DFT results

monoclinic Ni5 Pd1 [C2/m, no. 12]
functional: EAM (force field)
shear modulus (Hill average): 68.25 GPa
Young's modulus (Hill average): 180.1 GPa
Poisson's ratio (Hill average): 0.319
longitudinal speed of sound in a polycrystal: 5.199 km/s
transverse speed of sound in a polycrystal: 2.680 km/s
elastic Debye temperature: 394.1 K

InAl2 [P-3m1], -3% biaxial strain in the (0001) plane
functional: rSCAN
density of states within about 0.2 eV of the Fermi level: 0.382 states/eV per atom
mean Fermi velocity: 13.47 10⁵ m/s

hexagonal Cu4 Ni1 Sr1 [P-6m2, no. 187], in the SrPdCu4 lattice
functional: r2SCAN
mean distance to the nearest neighbour: 2.626 Å
mean distance from the Ni site to its 6 nearest neighbours: 2.543 Å

Ti2Rh2Co2ZnAl [Pmmm]
functional: PBEsol
density of states within about 0.4 eV of the Fermi level: 0.590 states/eV per atom
energy relative to the P-4m2 order: 4.034 meV/atom

SiCl3 [R-3], -1.6% biaxial strain in the (0001) plane
functional: HSE06+D3
mean electron mass: 1.57 electron masses

rhombohedral F6 In1 Li2 Na1 [R3, no. 146]
functional: HSE06
energy of formation: -2.9 eV per atom

β-Co
functional: PBEsol
elastic constant C12: 194.9 GPa
elastic constant C44: 164.1 GPa
largest spin moment on one atom: 1.584 μB
Poisson's ratio (Hill average): 0.293
longitudinal speed of sound in a polycrystal: 6.463 km/s
transverse speed of sound in a polycrystal: 3.497 km/s
expt.: C12 160 GPa (298 K), C44 92 GPa (298 K), Poisson's ratio 0.337 (β (fcc), 298 K); Co (P63/mmc): longitudinal speed of sound 5.73 km/s (polycrystal), transverse speed of sound 3000 m/s; Co (cubic close-packed (fcc), nanocrystalline, Fm-3m): ordered moment 1.8 μB (film, 21.6 nm, for Co, 300 K, SQUID magnetometry)

tetragonal C2 O1 Ti6 [P4_2/mnm, no. 136]
functional: r2SCAN
energy of formation: -1.2 eV per atom

trigonal Br1 Eu2 H3 [P-3m1, no. 164]
functional: r2SCAN
energy of formation: -1.2 eV per atom

hexagonal Co3 Si1 [P6_3/mmc, no. 194], +3% [1-100] uniaxial strain, lateral dimensions fixed
functional: r2SCAN
mean distance to the nearest neighbour: 2.423 Å
shortest distance from Co to its first shell of neighbours: 2.422 Å
longest distance from Co to its first shell of neighbours: 2.509 Å

monoclinic Cd1 Mn1 Se2 [Cm, no. 8], (001) plane strained biaxially by +1.6%, remaining dimensions unchanged
functional: mBJ
net moment: 0.0 μB per atom

rhombohedral Al5 As4 B2 Bi3 [R3m, no. 160], P = 1 GPa
functional: r2SCAN
theoretical band gap: 0.0 eV

Ca6Mg2CN [P4/mmm], at 0.5 GPa
functional: HSE06
theoretical band gap: 0.0 eV

alpha-Ga2O3 [R-3c], -1.2% biaxial strain in the (10-10) plane
functional: HSE06
volume: 10 Å³ per atom
expt.: unstrained Ga2O3 (C2/m): volume 10.44 Å³/atom (273 K, diffraction)

tetragonal Co2 Fe4 Ni1 Pd1 [P4mm, no. 99], +2% strain applied along the [110] axis
functional: vdW-DF
theoretical band gap: 0.0 eV

InSnBi [I4mm]
functional: PET-OMat-S (machine-learned potential)
shear modulus (Hill average): 5.75 GPa
Young's modulus (Hill average): 16.50 GPa
elastic constant C11: 45.80 GPa
elastic constant C12: 40.16 GPa
elastic constant C13: 39.23 GPa
elastic constant C33: 57.42 GPa

monoclinic Cu2 Se4 Tl2 Zr1 [C2/m, no. 12]
functional: PBEsol
theoretical band gap: 0.0 eV

monoclinic As2 Bi1 La6 P3 [C2/m, no. 12]
functional: PET-OMat-S (machine-learned potential)
volume: 30 Å³ per atom

monoclinic C6HCl2N3O6 [C2, no. 5]
functional: rVV10
remark: doubtful
mean electron mass: 7.76 electron masses

rhombohedral Mo3 Nb1 Zr2 [R-3m, no. 166]
functional: HSE06
density of states within about 0.2 eV of the Fermi level: 0.490 states/eV per atom
shear modulus (Hill average): 66.20 GPa
Young's modulus (Hill average): 178.2 GPa
elastic constant C11: 292.6 GPa
elastic constant C12: 153.8 GPa
elastic constant C13: 137.3 GPa

trigonal Co1 Ga1 O6 Sr1 [P312, no. 149]
functional: PBEsol
remark: doubtful: the run may have ended in a false, metastable or unconverged electronic or spin state
volume: 13 Å³ per atom

TaNiCu2 [Pmmn]
functional: EAM (force field)
remark: without LO-TO splitting
top optical phonon: 275 cm⁻¹

Cr2GaC MAX phase [P6_3/mmc, no. 194]
functional: TM
volume: 11 Å³ per atom

cubic Co4 Cu1 Ta1 [F-43m, no. 216]
functional: PET-OMat-S (machine-learned potential)
volume: 12 Å³ per atom

monoclinic Ag3 Au1 K4 S8 Zr2 [C2, no. 5], +1.6% strain applied along the [001] axis
functional: HSE06
theoretical smallest direct gap: 2.612 eV

rhombohedral Al1 Cu3 Ti1 [R-3m, no. 166], R-3m ordered phase, 57% dissimilar pairs
functional: SevenNet-0 (machine-learned potential)
energy of formation: -0.2 eV per atom

orthorhombic B1 Ga1 N2 [Pmma, no. 51]
functional: rev-vdW-DF2
remark: doubtful
hole mass (harmonic mean over directions): 0.789 m_e

orthorhombic Cu1 Ga1 Se4 Zn2 [Amm2, no. 38]
functional: MACE-MPA-0 (machine-learned potential)
volume: 23 Å³ per atom

Ba2CdN2 [I4/mmm], +0.5% uniaxial strain along [110]
functional: r2SCAN
energy relative to the unstrained cell: 0.084 meV/atom
uniaxial stress, positive in tension: 0.372 GPa

CaAu4Sb2 [R-3m]
functional: r²SCAN+rVV10
density of states within about 0.2 eV of the Fermi level: 0.206 states/eV per atom

trigonal F6 Ga1 In1 Ni1 [P312, no. 149]
functional: PBEsol
remark: without LO-TO splitting
top optical phonon: 485 cm⁻¹

Mn2NiMoO6 [R3]
functional: PBEsol
remark: doubtful
density of states within about 0.2 eV of the Fermi level: 0.541 states/eV per atom
spin polarisation near the Fermi level: -12.56 %
largest spin moment on one atom: 3.573 μB